* ilmenite-type MgGeO3 (#148): Boltzmann equation in the hybrid HSE06 relative coherence contribution to the lattice thermal conductivity at 300 K (BTE, HSE06) 2.35 %, max-to-min anisotropy ratio of the phonon thermal conductivity at 300 K from HSE06 BTE calculations 1.29, HSE06 Boltzmann-transport lattice thermal conductivity κl along the poorest-conducting direction at 300 K 13.68 W m⁻¹ K⁻¹, avg. phonon linewidth/frequency (300 K, BTE, HSE06) 1.21 %, orientationally averaged κph at T = 300 K from the BTE with HSE06 force constants 16.29 W m⁻¹ K⁻¹, κl,avg (HSE06, T = 300 K, grain size 20 nm) 5.61 W m⁻¹ K⁻¹
* ordered AlSb0.5P0.5 (#122): Boltzmann equation in the hybrid HSE06 relative coherence contribution to the lattice thermal conductivity at 300 K (BTE, HSE06) 0.51 %, max-to-min anisotropy ratio of the phonon thermal conductivity at 300 K from HSE06 BTE calculations 1.08, HSE06 Boltzmann-transport lattice thermal conductivity κl along the poorest-conducting direction at 300 K 30.35 W m⁻¹ K⁻¹, avg. phonon linewidth/frequency (300 K, BTE, HSE06) 0.41 %, orientation-averaged phonon thermal conductivity at 300 K calculated with the HSE06 hybrid functional 31.96 W m⁻¹ K⁻¹
* wurtzite-derived Zn3WN4: Boltzmann equation in the hybrid HSE06 relative coherence contribution to the lattice thermal conductivity at 300 K (BTE, HSE06) 0.51 %, max-to-min anisotropy ratio of the phonon thermal conductivity at 300 K from HSE06 BTE calculations 1.24, HSE06 Boltzmann-transport lattice thermal conductivity κl along the poorest-conducting direction at 300 K 32.81 W m⁻¹ K⁻¹, avg. phonon linewidth/frequency (300 K, BTE, HSE06) 0.66 %, orientation-averaged phonon thermal conductivity at 300 K calculated with the HSE06 hybrid functional 36.63 W m⁻¹ K⁻¹
* LuAlO3 perovskite: Boltzmann equation in the hybrid HSE06 relative coherence contribution to the lattice thermal conductivity at 300 K (BTE, HSE06) 4.92 %, max-to-min anisotropy ratio of the phonon thermal conductivity at 300 K from HSE06 BTE calculations 1.13, HSE06 Boltzmann-transport lattice thermal conductivity κl along the poorest-conducting direction at 300 K 9.79 W m⁻¹ K⁻¹, avg. phonon linewidth/frequency (300 K, BTE, HSE06) 1.45 %, orientation-averaged phonon thermal conductivity at 300 K calculated with the HSE06 hybrid functional 10.6 W m⁻¹ K⁻¹; vs measured: thermal conductivity = 11 W/(m K) (perovskite, single crystal, 298 K, undoped, approximate average of literature data)
* ZnAlPSe (#160): Boltzmann equation in the hybrid HSE06 relative coherence contribution to the lattice thermal conductivity at 300 K (BTE, HSE06) 0.00 %, max-to-min anisotropy ratio of the phonon thermal conductivity at 300 K from HSE06 BTE calculations 1.32, HSE06 Boltzmann-transport lattice thermal conductivity κl along the poorest-conducting direction at 300 K 20.19 W m⁻¹ K⁻¹, avg. phonon linewidth/frequency (300 K, BTE, HSE06) 0.70 %, orientationally averaged κph at T = 300 K from the BTE with HSE06 force constants 24.47 W m⁻¹ K⁻¹, κl,avg (HSE06, T = 300 K, grain size 20 nm) 5.6 W m⁻¹ K⁻¹
* chalcopyrite ZnSiAs2: Boltzmann equation in the hybrid HSE06 relative coherence contribution to the lattice thermal conductivity at 300 K (BTE, HSE06) 1.00 %, max-to-min anisotropy ratio of the phonon thermal conductivity at 300 K from HSE06 BTE calculations 1.03, HSE06 Boltzmann-transport lattice thermal conductivity κl along the poorest-conducting direction at 300 K 20.70 W m⁻¹ K⁻¹, avg. phonon linewidth/frequency (300 K, BTE, HSE06) 0.50 %, orientation-averaged phonon thermal conductivity at 300 K calculated with the HSE06 hybrid functional 21.1 W m⁻¹ K⁻¹; vs measured: thermal conductivity = 14 W/(m K) (300 K)
* PmS2 (#14): Boltzmann equation in the hybrid HSE06 relative coherence contribution to the lattice thermal conductivity at 300 K (BTE, HSE06) 5.58 %, max-to-min anisotropy ratio of the phonon thermal conductivity at 300 K from HSE06 BTE calculations 1.17, HSE06 Boltzmann-transport lattice thermal conductivity κl along the poorest-conducting direction at 300 K 2.65 W m⁻¹ K⁻¹, avg. phonon linewidth/frequency (300 K, BTE, HSE06) 1.80 %, orientation-averaged phonon thermal conductivity at 300 K calculated with the HSE06 hybrid functional 2.9 W m⁻¹ K⁻¹
* MgZrN2 (#141): Boltzmann equation in the hybrid HSE06 relative coherence contribution to the lattice thermal conductivity at 300 K (BTE, HSE06) 3.58 %, max-to-min anisotropy ratio of the phonon thermal conductivity at 300 K from HSE06 BTE calculations 1.23, HSE06 Boltzmann-transport lattice thermal conductivity κl along the poorest-conducting direction at 300 K 11.04 W m⁻¹ K⁻¹, avg. phonon linewidth/frequency (300 K, BTE, HSE06) 1.71 %, orientation-averaged phonon thermal conductivity at 300 K calculated with the HSE06 hybrid functional 12.7 W m⁻¹ K⁻¹
* chalcopyrite MgSiAs2 (#122): Boltzmann equation in the hybrid HSE06 relative coherence contribution to the lattice thermal conductivity at 300 K (BTE, HSE06) 0.63 %, max-to-min anisotropy ratio of the phonon thermal conductivity at 300 K from HSE06 BTE calculations 1.00, HSE06 Boltzmann-transport lattice thermal conductivity κl along the poorest-conducting direction at 300 K 19.94 W m⁻¹ K⁻¹, avg. phonon linewidth/frequency (300 K, BTE, HSE06) 0.53 %, orientation-averaged phonon thermal conductivity at 300 K calculated with the HSE06 hybrid functional 20.0 W m⁻¹ K⁻¹
* BiMg2InN4 (#31): Boltzmann equation in the hybrid HSE06 relative coherence contribution to the lattice thermal conductivity at 300 K (BTE, HSE06) 0.26 %, max-to-min anisotropy ratio of the phonon thermal conductivity at 300 K from HSE06 BTE calculations 1.69, HSE06 Boltzmann-transport lattice thermal conductivity κl along the poorest-conducting direction at 300 K 34.71 W m⁻¹ K⁻¹, mean relative phonon linewidth at 300 K (HSE06) 0.4 %, orientationally averaged κph at T = 300 K from the BTE with HSE06 force constants 44.93 W m⁻¹ K⁻¹
* Ni2GeO4 (#62): Boltzmann equation in the hybrid HSE06 relative coherence contribution to the lattice thermal conductivity at 300 K (BTE, HSE06) 4.49 %, avg. phonon linewidth/frequency (300 K, BTE, HSE06) 1.74 %
* BaMnTeO6 (#149): Boltzmann equation in the hybrid HSE06 relative coherence contribution to the lattice thermal conductivity at 300 K (BTE, HSE06) 1.66 %, avg. phonon linewidth/frequency (300 K, BTE, HSE06) 0.84 %